Calculated properties

Hf2ZrC2N in P-3m1, on the lattice of Hf2TaC2N
functional: DFT (PBEsol)
resistivity ρ at 300 K: 9 μΩ-cm

L12 trinickel silicide, +0.8% uniaxial strain along [111]
functional: GFN1-xTB (tight binding)
remark: without LO-TO splitting
highest optical phonon frequency at Γ: 160 cm⁻¹

AgPdSn2 in P-3m1
functional: DFT (PBEsol)
lowest Γ-point phonon frequency excluding acoustic modes (imaginary reported as negative): 91.82 cm⁻¹
phonon contribution to the basal-plane electrical resistivity at 300 K: 10.11 μΩ-cm
c-axis resistivity due to electron-phonon scattering at 300 K: 16.54 μΩ-cm
electron-phonon coupling constant λ: 0.447
electron mean free path at 300 K: 9.767 nm

SrCu2Ge2 in I4/mmm
functional: MACE-MPA-0 (machine-learned potential)
volume per atom: 19 A^3/atom

VNbCN in R3m
functional: DFT (PBEsol)
volume per atom: 10 A^3/atom

wurtzite ZnS in P63mc, +2.25% biaxial strain in the (0001) plane
functional: r2SCAN meta-GGA
volume per atom: 20 A^3/atom
measured: unstrained ZnS (P63mc): volume = 19.81 Å³/atom (diffraction)

HfSiC2 in P-4m2, -2% uniaxial strain along [100]
functional: PET-OMat-S+D3(BJ) (machine-learned potential)
strain energy: 4.317 meV/atom
uniaxial stress (+ tensile, − compressive): -5.549 GPa

cubic antiperovskite MgCNi3
functional: AM05
volume per atom: 11 A^3/atom